## Pb3CdSe4 (C2/m), -1.5% biaxial strain in the (100) plane
rSCAN results
average electron effective mass: 0.22 m_0

## RuAuGe2 (ruthenium gold germanide) (Pmn2_1)
RPBE results
calculated band-gap energy: 0.00 eV

## Al4TeSeS2 (P3m1)
r2SCAN+D4 results
calculated E_g (direct): 1.662 eV

## cubic ReO3 (Pm-3m)
PBE results
remark: doubtful
near-Fermi-level density of states (DOS, window half-width ≈ 0.2 eV): 0.224 states/eV per atom

## PrNi2Si3 (P6/mmm)
PBE results
near-Fermi-level density of states (DOS, window half-width ≈ 0.2 eV): 1.768 states/eV per atom
largest on-site spin moment: 0.000 μB

## Ti5TaAl2C4 (P3m1), -1.2% biaxial strain in the (0001) plane
PBEsol results
near-Fermi-level density of states (DOS, window half-width ≈ 0.4 eV): 0.331 states/eV per atom
strain energy per atom: 4.685 meV/atom
mean in-plane stress σ_∥ (positive = tensile): -4.839 GPa

## NiAuSn6Bi2 (C2)
r2SCAN+rVV10 results
volume per atom: 24.8 Å³ per atom

## ZnS (P63mc), started as P63mc (form 1)
PBE results
lattice parameter a: 3.850 angstrom
c-axis lattice parameter: 44.03 angstrom
density: 4.008 g/cm³
mean nearest-neighbour (NN) spacing: 2.358 angstrom
minimum distance from Zn to any other atom: 2.357 angstrom
expt.: ZnS (phase not stated): density = 4 g/cm³ (powder, typical pigment grade)

## InAl2GaO6 (indium aluminum gallium oxide) (R3)
PBE+D3(BJ) results
calculated E_g (direct): 3.162 eV

## TiHI (P6_3/mmc)
PBEsol results
calculated band-gap energy: 0.00 eV

## In6Ga2Te3Se5 (Pm), -1% biaxial strain in the (001) plane
LDA results
calculated band-gap energy: 0.20 eV

## ordered Sn0.125Ge0.25Si0.625 (P3m1)
PET-OMat-S (machine-learned potential) results
volume per atom: 22.9 Å³ per atom

## lanthanum yttrium oxide (P-3m1), -0.5% biaxial strain in the (10-10) plane
HSE06@PBE results
calculated band-gap energy: 5.71 eV

## rutile hafnium oxide
MACE-MPA-0+D3(BJ) (machine-learned potential) results
volume per atom: 12.6 Å³ per atom
expt.: HfO2 (P21/c): volume = 11.53 Å³/atom (diffraction)

## rock-salt chromium nitride (Fm-3m)
PBE results
remark: not the ground state; doubtful
formation energy: -0.63 eV per atom
expt.: formation enthalpy = -0.611 eV/atom (rock salt (B1), 298 K)

## InGa2AlO6 (indium gallium aluminum oxide) (Cm)
PBEsol results
volume per atom: 11.1 Å³ per atom

## low cristobalite (silica), -1% uniaxial strain along [110]
PET-OMAD-S (machine-learned potential) results
volume per atom: 14.7 Å³ per atom
expt.: unstrained SiO2 (P41212): volume = 14.11 Å³/atom (10 K, diffraction)

## WC-type niobium nitride, -0.5% biaxial strain in the (0001) plane
PET-MAD-S 1.6 (machine-learned potential) results
remark: without LO-TO splitting
highest Γ-point phonon frequency: 519 cm⁻¹

## ZrTiS2Se2 (Pm)
PBE+D3(BJ) results
lattice parameter a: 5.781 angstrom
b: 3.556 angstrom
c-axis lattice parameter: 6.160 angstrom
density: 4.735 g/cm³
mean nearest-neighbour (NN) spacing: 2.494 angstrom
conventional-cell β: 90.11 °

## Pt2Mo-type MoNi2 (Immm), +1% biaxial strain in the (001) plane
PBEsol results
volume per atom: 12.0 Å³ per atom

## AgAl intermetallic (R-3m), +2.4% uniaxial strain along [0001]
AM05 results
volume per atom: 16.4 Å³ per atom

## Ti5FeSn3 (P63/mcm)
PBE results
formation energy: -0.35 eV per atom

## BaSrZr2O6 (barium strontium zirconium oxide) (P4/mmm), +2.25% shear strain between [100] and [001]
PBE results
remark: doubtful
hole effective mass (harmonic mean over directions): 1.195 m_0

## In6N3P2As (P3m1)
MACE-MPA-0 (machine-learned potential) results
isotropic shear modulus μ (Hill approximation): 26.94 GPa
polycrystalline Young's modulus (Hill): 72.17 GPa
single-crystal elastic constant C11: 117.3 GPa
single-crystal elastic constant C12: 55.35 GPa
single-crystal elastic constant C13: 50.26 GPa
single-crystal elastic constant C33: 127.5 GPa